Simulation summary

According to r2SCAN meta-GGA, Li2MnOS (P4/mmm) has a mean atomic volume of 12.1 Å³/atom.
According to r2SCAN meta-GGA, Ca<sub>2</sub>NiSn<sub>2</sub> (Pmmn) has a mean atomic volume of 24.8 Å³/atom.
According to GGA-PBE, NaPdF3 (Cmcm) has a mean atomic volume of 18.2 Å³/atom.
According to GGA-PBE, BaSiZn (P6<sub>3</sub>/mmc) has a mean atomic volume of 27.1 Å³/atom. Measurements on BaSiZn (P63/mmc) find a volume of 26.90 Å³/atom (diffraction).
At the r2SCAN meta-GGA level, CdO<sub>3</sub>V (R-3c) shows a mean atomic volume of 10.6 Å³/atom. Measurements on CdO3V (Pnma) find a volume of 13.39 Å³/atom (diffraction).
At the GGA-PBE level, Hf<sub>2</sub>MgO<sub>5</sub> (Cmcm) shows a mean atomic volume of 13.6 Å³/atom.
At the GGA-PBE level, ClIRb (P4<sub>2</sub>/m) shows a mean atomic volume of 75.7 Å³/atom.
At the r2SCAN meta-GGA level, Ba<sub>2</sub>MnN<sub>5</sub>Si (Cc) shows a mean atomic volume of 15.3 Å³/atom.
According to r²SCAN+rVV10, Li2ZrF6 (P-31m) has a mean atomic volume of 10.8 Å³/atom. Experimentally, it has a volume of 11.12 Å³/atom (diffraction).
At the r2SCAN meta-GGA level, clinopyroxene O<sub>3</sub>SiZn shows a mean atomic volume of 11.1 Å³/atom. In the lab, it shows a volume of 11.05 Å³/atom (diffraction).
At the HSEsol level, CuAl2PN4 (I-4) shows a mean atomic volume of 9.8 Å³/atom.
At the r²SCAN+rVV10 level, FeI<sub>3</sub> (P6<sub>3</sub>/mcm) shows a mean atomic volume of 34.7 Å³/atom.
At the GGA-PBE level, RhTeBr (F-43m) shows a mean atomic volume of 28.2 Å³/atom.
According to GGA-PBE, PbVOF5 (Ima2) has a mean atomic volume of 27.2 Å³/atom.
According to r2SCAN meta-GGA, AuYb<sub>2</sub> (Pnma) has a mean atomic volume of 26.5 Å³/atom. In experiments on it, the volume is 27.98 Å³/atom (diffraction).
At the r²SCAN+rVV10 level, Cl<sub>4</sub>K<sub>2</sub>Mo (I4/mmm) shows a mean atomic volume of 28.0 Å³/atom.
At the r²SCAN+rVV10 level, AgC<sub>4</sub>Cl<sub>2</sub>Cs (Pm) shows a mean atomic volume of 18.8 Å³/atom.
According to r2SCAN meta-GGA, As<sub>4</sub>Cu<sub>2</sub>Sr (Fddd) has a mean atomic volume of 21.6 Å³/atom.
According to r²SCAN+rVV10, C<sub>2</sub>Lu<sub>2</sub>Ta (R-3m) has a mean atomic volume of 15.7 Å³/atom.
According to GGA-PBE, CsI<sub>6</sub>Pa (I4<sub>1</sub>) has a mean atomic volume of 77.7 Å³/atom.
At the r2SCAN meta-GGA level, Eu<sub>3</sub>O<sub>5</sub>Si (I4/mcm) shows a mean atomic volume of 13.8 Å³/atom.
According to r2SCAN meta-GGA, Gd<sub>3</sub>H<sub>4</sub>Si<sub>2</sub> (Cmmm) has a mean atomic volume of 14.5 Å³/atom.
At the r2SCAN meta-GGA level, B<sub>2</sub>Rh<sub>3</sub>Sc (P6/mmm) shows a mean atomic volume of 12.6 Å³/atom.
According to HSE06 hybrid DFT, Lu2ZnZrO6 (P21/c) has a mean atomic volume of 12.2 Å³/atom.
According to r2SCAN meta-GGA, Au<sub>4</sub>La<sub>3</sub>Sn<sub>4</sub> (Immm) has a mean atomic volume of 25.1 Å³/atom.
At the GGA-PBE level, Cs<sub>2</sub>HfTe<sub>3</sub> (C2/m) (spin-restricted) shows a mean atomic volume of 51.4 Å³/atom.
At the r2SCAN meta-GGA level, LuU2SbO4 (P4/mmm) shows a mean atomic volume of 16.5 Å³/atom.
At the r²SCAN+rVV10 level, BOTa (P-3m1) shows a mean atomic volume of 10.6 Å³/atom.
According to r²SCAN+U, CrO<sub>4</sub>RbSn (Pm) has a mean atomic volume of 15.6 Å³/atom.
At the r2SCAN meta-GGA level, V4WGaC4 (P-6m2) shows a mean atomic volume of 10.3 Å³/atom.
According to optB86b-vdW, BaAc2Bi2S (P-3m1) has a mean atomic volume of 37.4 Å³/atom.
At the rev-vdW-DF2 level, Cl<sub>2</sub>OS (P-1) shows a mean atomic volume of 23.9 Å³/atom.